{"formula": "rhombohedral Sn₂ZrSe₆ (tin zirconium selenide)", "sg": "R3̄", "case": "-2.4% (0001) biaxial strain", "xc": "HSE06+D3(BJ)", "calculated minimum direct energy gap [eV]": 1.242, "strain energy per atom [meV/atom]": 11.80, "mean in-plane normal stress in the tension-positive convention [GPa]": -3.319}
{"formula": "trigonal AgCaYF₆ (silver calcium yttrium fluoride)", "sg": "P3", "xc": "PET-MAD-S 1.6 (machine-learned potential)", "arithmetic mean of the Voigt and Reuss shear moduli [GPa]": 39.60, "aggregate Young's modulus Y (VRH) [GPa]": 104.2, "elastic stiffness constant C11 [GPa]": 139.2, "elastic stiffness constant C12 [GPa]": 72.31, "elastic stiffness constant C13 [GPa]": 66.14, "elastic stiffness constant C33 [GPa]": 161.7}
{"formula": "orthorhombic ordered SnSe₀.₆Te₀.₄", "sg": "Immm", "case": "at the lattice parameters of Pb₅Se₃Te₂", "xc": "r²SCAN", "remark": "without LO-TO splitting", "highest-frequency Γ mode without LO–TO splitting [1/cm]": 133}
{"formula": "orthorhombic ordered Sn₀.₂₅Si₀.₇₅O₂", "sg": "Pmmm", "xc": "r²SCAN", "ΔH_f [eV atom⁻¹]": -2.48}
{"formula": "orthorhombic Sc₂TiO₅ (scandium titanium oxide)", "sg": "Cmcm", "xc": "PBEsol", "bulk modulus [GPa]": 173}
{"formula": "cubic ZrMnCoGe (zirconium manganese cobalt germanide)", "sg": "F4̄3m", "case": "at the lattice parameters of TiMnCoGe", "xc": "WC", "largest on-site spin moment [Bohr magnetons]": 0.000}
{"formula": "orthorhombic copper metasilicate (CuSiO₃)", "sg": "Pmma", "xc": "PBEsol+DMFT", "remark": "not the ground state", "maximum long-time d-shell magnetic moment in the paramagnetic phase [Bohr magnetons]": 0.867, "largest equal-time local magnetic moment of any d shell [Bohr magnetons]": 0.942}
{"formula": "tetragonal GaAl₂N₃ (gallium aluminum nitride)", "sg": "I4/mmm", "case": "-1.6% (001) biaxial strain", "xc": "rSCAN", "calculated minimum direct energy gap [eV]": 4.208, "observed": "GaAl2N3 (alloy, P63mc): band gap = 4.87 eV (film, optical transmittance and reflectance)"}
{"formula": "tetragonal intermetallic YHfAl", "sg": "P4/nmm", "xc": "MACE-MPA-0 (machine-learned potential)", "cell volume per atom [Å3/atom]": 24.3}
{"formula": "tetragonal In₂AlNSb₂", "sg": "I4̄m2", "xc": "PBEsol", "frequency of the lowest Γ-point optical mode (negative values denote imaginary frequencies) [1/cm]": 30.54}
{"formula": "orthorhombic intermetallic MoNi₅", "sg": "Cmmm", "xc": "r²SCAN", "electronic density of states near the Fermi level (within about 0.2 eV) [states/eV per atom]": 0.876, "arithmetic mean of the Voigt and Reuss shear moduli [GPa]": 102.0, "aggregate Young's modulus Y (VRH) [GPa]": 268.0, "Voigt-Reuss-Hill Poisson ratio ν_VRH": 0.313, "v_L (polycrystal) [km/s]": 6.247, "aggregate shear-wave velocity V_S [km/s]": 3.256}
{"formula": "tetragonal intermetallic Ru₂IrNi₂Al₅", "sg": "P4mm", "xc": "PBEsol", "ΔH_f [eV atom⁻¹]": -0.72}